Computed values

LDA (VWN) gives hcp Co (space group P63/mmc) a near-Fermi-level density of states (DOS, window half-width ≈ 0.2 eV) of 0.883 states/eV per atom, a spin polarisation near the Fermi level of -56.23 % and a maximum site-projected spin moment of 1.584 Bohr magnetons. Experiment gives Co (P63/mmc) an ordered moment of 1.71 μB (powder, for Co).
r²SCAN+D3(BJ) gives neutral Ir_Hf (14-fold site) in IrHf6Sb2 (space group P31m) (27-atom supercell) a near-Fermi-level density of states (DOS, window half-width ≈ 0.4 eV) of 0.598 states/eV per atom.
r²SCAN+SOC gives the (10-10) surface of Y4AuCu2Zn (space group R-3m) (4.3 Å film) a near-Fermi-level density of states (DOS, window half-width ≈ 0.2 eV) of 1.092 states/eV per atom.
LDA gives the (010) facet of Bi2PdRuHf2 (space group I-42d) (9.0 Å thick film) a work function of 4.24 eV.
LDA predicts that Ir3Y5 (space group P63/mcm) has a near-Fermi-level density of states (DOS, window half-width ≈ 0.4 eV) of 0.708 states/eV per atom.
WC gives a sheet of SrS2O6 (strontium dithionate) an ionization potential of 7.92 eV.
r2SCAN predicts that ordered Ta2.5Nb0.5In (space group I4/mmm) has a transverse wave speed cT in a polycrystalline solid of 2.410 km/s and a ΘD (elastic) of 301.5 K.
r2SCAN predicts that neutral Va_Pt in Bi3Pt2Mg8 (space group Cmmm) (26 atoms per supercell, pure elements as reference) has an energy of formation of 3.29 eV.
r2SCAN gives the (110) facet of ZrNH (space group F-43m) (5.3 Å thick film) an E_surf of 1.53 J m-2.
PBEsol gives Ni substituting for Nb in Sr2AlNbO6 (space group Fm-3m) (1 in 4) (remark: doubtful) a net spin magnetic moment per cell of 0.285 Bohr magnetons and a maximum site-projected spin moment of 0.024 Bohr magnetons.
r²SCAN+SOC predicts that the (010) surface of ScHf5C6 (space group C2/m) (14.7 Å film) has a near-Fermi-level density of states (DOS, window half-width ≈ 0.2 eV) of 0.291 states/eV per atom.
r²SCAN+rVV10 gives the (0001) facet of RhIr3 (space group P63/mmc) (11.0 Å thick film) a calculated Eg of 0.00 eV.
HSE06 predicts that Ni3B (trinickel boride) (space group Cmcm) (remark: doubtful: it includes the strain energy of another functional's geometry) has an E_form of -0.13 eV atom⁻¹. Experiment gives Ni3B (orthorhombic, Pnma) a formation enthalpy of -88.9 kJ/mol (298 K).
PBEsol gives UCsO3Br (space group P21/m) a ΘD (elastic) of 176.8 K.
PBEsol gives C_N in Np2NSb (space group R-3m) (25% C-doped) a near-Fermi-level density of states (DOS, window half-width ≈ 0.4 eV) of 2.407 states/eV per atom, a spin polarisation near the Fermi level of 69.99 %, a net spin magnetic moment per cell of 28.63 Bohr magnetons and a maximum site-projected spin moment of 2.864 Bohr magnetons.
HSE06 gives a neutral W vacancy (6-fold site) in V8W5 (space group R-3m) (52-atom cell, V-rich) (remark: doubtful: it includes the strain energy of another functional's geometry) an energy of formation of 2.56 eV.
PBEsol predicts that Ni12Pt2Si7 (space group P-6) has a near-Fermi-level density of states (DOS, window half-width ≈ 0.4 eV) of 0.450 states/eV per atom.
PBEsol gives the (0001) facet of CoSr3C3N3 (space group P63/m) (8.0 Å thick film) an EA of 1.95 eV.
HSE12 gives AuSbTe (space group C2/c) a calculated Eg^dir of 0.981 eV.
r²SCAN+D3(BJ) predicts that neutral Va_Hf (site 1 of 4) in ordered HfS0.75Se0.75Te0.5 (space group P3m1) (36 atoms per supercell, pure elements as reference) has an energy of formation of 8.23 eV.
LDA predicts that the (101) facet of PdS (palladium sulfide) (space group P42/mmc) (12.1 Å thick film) has an ionization potential of 5.76 eV.
MGGAC predicts that Zn_Si in tetragonal silicon disulfide (1 of 8 replaced) has a calculated maximum gap around the Fermi energy of 3.675 eV and a calculated gap between the highest occupied and lowest unoccupied levels of 0.000 eV.
MS-PBEl predicts that the (110) facet of Ga5Zn2Ag4 (space group C2/m) (8.7 Å thick film) has a work function of 4.10 eV.
PBEsol gives Bi_Co in Co2C (dicobalt carbide) (space group Pnnm) (1 of 16 replaced) a near-Fermi-level density of states (DOS, window half-width ≈ 0.4 eV) of 0.905 states/eV per atom.